r²SCAN gives RaCrO4 in I41/a a V/N of 16.6 Å3/atom.
r²SCAN gives triclinic LiMg4ScP4O16 in P-1 a formation energy from the elements of -2.86 eV per atom.
r²SCAN gives a (001) slab of tetragonal ThMn2Si2 (thorium manganese silicide) in I4/mmm a work function φ of 2.75 eV.
r2SCAN0 gives Hf15TaO32 in P1 (remark: the magnetic order is undecided) a largest atomic magnetic moment of 0.39 Bohr magnetons and a μ0M of 0.02 T.
r²SCAN predicts that rhombohedral Li2HfWO6 (lithium hafnium tungsten oxide) in R3 has a formation energy from the elements of -2.79 eV per atom.
r²SCAN gives alpha-Si3N4 a high-frequency dielectric constant ε∞ (r2SCAN) of 4.01. Measurements on Si3N4 (P63/m) find an electronic permittivity of 4.
r2SCAN+rVV10 predicts that Tb2In3Pb3 in Pmmm has a ρ_calc of 10.22 g/cm³, an energy relative to the most stable decomposition products of 12 meV per atom and a density of states at the Fermi energy of 0.40 per eV per atom.
r2SCAN+U gives triclinic Ba3Cr4AsP8O32 in P1 (remark: the magnetic order is undecided) a largest atomic magnetic moment of 2.33 Bohr magnetons, a μ0M of 0.17 T and an energy of the lowest non-ferromagnetic order relative to the ferromagnetic state of 0.0 meV per magnetic atom.
the study of adsorption in HSE06 (starting from r2SCAN's structures) predicts that the tetragonal BeCu2GeTe4 (100) surface in I-4 has an energy of adsorption of CO from the Heyd–Scuseria–Ernzerhof (HSE06) functional of -0.87 eV.
B3LYP gives triclinic Cu8Sn3MoS12 (copper tin molybdenum sulfide) in P1 a V/N of 21.1 Å3/atom.
r²SCAN predicts that orthorhombic Ni5Ir3 intermetallic in Cmmm has a bulk modulus K of 260 GPa.
r²SCAN predicts that the (20-1) surface of TaV2W2Si10 in C2 has a surface energy γ of 2.21 J/m².
HSE gives tetragonal Cs4Mg3Cl10 (cesium magnesium chloride) in I4/mmm a computed band gap of 5.84 eV.
r2SCAN+rVV10 gives a (110) slab of tetragonal PbSn4Te5 (lead tin telluride) in I4/mmm an E_vac − E_VBM of 4.39 eV.
HSE gives monoclinic Rb2Ti6O13 (rubidium titanium oxide) in C2/m a computed band gap of 4.36 eV.
r2SCAN+rVV10 predicts that a (0001) slab of rhombohedral Li2BaMg2Si2 (lithium barium magnesium silicide) in R-3m has a work function φ of 1.62 eV.
r²SCAN gives monoclinic SrYCl5 (strontium yttrium chloride) in C2/c a V/N of 24.4 Å3/atom.
r²SCAN predicts that a neutral strontium vacancy defect in tetragonal Sr3Ga2O6 (strontium gallium oxide) in I4/mmm has a ΔM_tot per vacancy of 0.00 Bohr magnetons.
GGA-PBEsol predicts that monoclinic TiV5C4 (titanium vanadium carbide) in C2/m has a formation energy from the elements of -0.58 eV per atom.
HSE gives trigonal ZnZrCl6 (zinc zirconium chloride) in P-31c a computed minimum direct energy gap of 4.64 eV and a computed Eg^SOC of 4.60 eV.
r²SCAN gives Th2NiSi3 in Fmmm a V/N of 19.9 Å3/atom.
r²SCAN predicts that tetragonal MnFe3Al4 intermetallic in P4/mmm has a bulk modulus K of 131 GPa.
r²SCAN gives orthorhombic Tc2FeSi (technetium iron silicide) in Pmn21 a computed band gap of 0.00 eV.
r²SCAN predicts that the (10-1) surface of SrPd6HgBi4 in P-1 (slab: large) has an E_ads(O) from r2SCAN of 0.485 eV, a r2SCAN-calculated adsorption energy E_ads for OOH of 2.78 eV and an E_ads(O) − E_ads(OOH) (r²SCAN) of -2.29 eV.
r²SCAN gives triclinic Sc4Ti3O12 (scandium titanium oxide) in P-1 a shear modulus μ of 84 GPa and a Young's modulus of 220 GPa.
learned potential, on a structure that it relaxed and DFT didn't gives a (010) slab of orthorhombic HfGaGe (hafnium gallium germanide) in Cmcm (slab: large) a MLIP adsorption energy of O (MLIP-relaxed structure, no DFT relaxation) of -0.264 eV.
r²SCAN predicts that triclinic NaCa3VN4 (sodium calcium vanadium nitride) in P-1 has a shear modulus μ of 41 GPa and a Young's modulus of 106 GPa.
r²SCAN gives a (10-14) slab of rhombohedral Sr6Ga5N (strontium gallium nitride) in R-3c an Ead (intact NH3, r2SCAN) of -0.75 eV.
r²SCAN gives a (10-1) slab of monoclinic Mn3Ga2Al2 intermetallic in C2/m a work function φ of 4.21 eV.
HSE predicts that orthorhombic BiInTe (bismuth indium telluride) in Pnma has a computed minimum direct energy gap of 0.96 eV.
the study of adsorption in HSE06 (starting from r2SCAN's structures) gives the triclinic NaNdS2O8 (001) surface in P-1 an energy of adsorption of H2O from the Heyd–Scuseria–Ernzerhof (HSE06) functional of -0.83 eV, an energy of adsorption of NH3 from the Heyd–Scuseria–Ernzerhof (HSE06) functional of -1.01 eV and an E_ads(H2O) − E_ads(NH3) (HSE06) of 0.18 eV.
r²SCAN predicts that the (71-1) surface of HfZr4N in C2/c has a work function φ of 3.31 eV.